* KC [Immm]: MACE-MPA-0 (machine-learned potential) atomic volume 26.5 A^3/atom [observed: KC (C2/m): volume 32.07 Å³/atom (diffraction)]
* L12 PtNi3: HSEsol (remark: doubtful: the run may have ended in a false, metastable or unconverged electronic or spin state) atomic volume 12.0 A^3/atom
* LiAgAl2Se3Te [P1]: r2SCAN+D3(BJ) (remark: doubtful: it includes the strain energy of another functional's geometry) E_form -0.88 eV per atom
* Y3Zr3SbAs5 [Cm]: PET-MAD-S 1.6 (machine-learned potential) speed of sound (shear waves, polycrystal) 3.048 km/s, elastic Debye temperature θD 353.8 K
* Cs2MgI4 (cesium magnesium iodide) [I4/mmm]: r²SCAN static k value 8.3
* Sn2SiS2Se4 [P3m1], at 3 GPa: LDA (remark: without LO-TO splitting) highest optical phonon frequency at Γ 459 cm-1
* ordered Mg0.5Cd0.25Zn0.25O [I-42m]: PBEsol elastic Debye temperature θD 392.0 K
* ordered Mg0.5Cd0.5CuO2 [R3m]: r²SCAN mass density 5.430 g/cm^3, avg. NN distance rNN 1.976 Å, cell parameter a 3.291 Å, c 32.06 Å, ⟨dNN⟩ (Cu site, 4-fold coordination) 1.966 Å
* ordered Ba0.5Sr0.5S0.5Te0.5 [R3m]: WC mh* (harmonic average over directions) 0.457 m0
* ordered Cd0.2Hg0.8Se0.8Te0.2 [Cm]: MACE-MPA-0 (machine-learned potential) (remark: without LO-TO splitting) highest optical phonon frequency at Γ 159 cm-1
* MgY3N (magnesium yttrium nitride) [Pm-3m], +3% biaxial strain in the (001) plane, other dimensions held: r²SCAN E(ε) − E(0) 20.89 meV per atom, average in-plane stress (tensile positive) 4.420 GPa
* BiSbAs2 [R3m], +1% uniaxial strain along [1-100]: rVV10 lowest optical phonon frequency at Γ (imaginary shown as negative) 37.18 cm-1
* TiSi (titanium silicide) [P4/mmm], on the lattice of TiAl: HSE06 (remark: doubtful) electronic DOS in a window of about ±0.2 eV centered on the Fermi energy 0.384 states/eV per atom
* W3As4 [I4/mmm]: r²SCAN K0 142 GPa
* ordered In0.875Al0.125 [P-6m2]: r²SCAN atomic volume 25.3 A^3/atom
* YNi2SiP [I4mm]: MACE-MPA-0 (machine-learned potential) lowest optical phonon frequency at Γ (imaginary shown as negative) 126.5 cm-1